Benchmark for Na2Sn(OH)6 (R-3)

### Density
| source | value | notes |
|---|---|---|
| PBE+D3(BJ) | 3.081 g/cm³ | calculated |
| r2SCAN | 3.1 g/cm³ | calculated |
| r²SCAN+rVV10 | 3.19 g/cm³ | calculated |
| lab | 3.06 g/cm³ | - |
| lab | 3.03 g/cm³ | given as specific gravity |
| lab | 3 g/cm³ | hexagonal, single crystal |

### Lattice constant c
| source | value | notes |
|---|---|---|
| PBE+D3(BJ) | 14.01 Å | calculated |
| lab | 14.2 Å | Na2Sn(OH)6 type |
| lab | 14.188 Å | - |
| lab | 14.191 Å | single crystal, single-crystal X-ray diffraction |

### Lattice constant a
| source | value | notes |
|---|---|---|
| PBE+D3(BJ) | 5.963 Å | calculated |
| lab | 5.956 Å | hexagonal, single crystal |
| lab | 5.96 Å | Na2Sn(OH)6 type |
| lab | 5.951 Å | single crystal, single-crystal X-ray diffraction |